Calculated properties

RuNi5Cu (P-6m2) by SevenNet-l3i5 (machine-learned potential) (remark: without LO-TO splitting) → ω_max(Γ) 306 cm^-1
Y₃ScO₆ (R3, #146), (10-10) biaxial strain, ε = +1% by DFT (PBEsol) (remark: doubtful) → reciprocal of the direction-averaged inverse hole effective mass 2.342 mₑ
CuFeSe₂ (P3m1, #156) by DFT (PBE) → volume 22 Å3/atom; vs measured: CuFeSe2 (P-42c): volume 21.12 Å³/atom (diffraction)
ScGa₄Al₃N₈ (Pm, #6) by r2SCAN meta-GGA → length of lattice vector a 5.526 Å, lattice parameter b 3.193 Å, lattice constant c 10.34 Å, ρ_calc 4.702 g/cc, nearest-neighbor distance averaged over all atoms 1.921 Å, angle β between the conventional lattice vectors a and c 90.22 deg